formula, space group, system, experimental value, method, calculated band gap [eV]
SrMoO4, R-3m, -, -, DFT-r2SCAN, 1.19
tetragonal NbSrNO2, P4mm, at the lattice parameters of BaNbNO2, "unstrained NbSrNO2 (perovskite, I4/mcm): band gap = 1.8 eV (powder, UV-vis diffuse reflectance spectroscopy)", DD-RSH-CAM, 3.85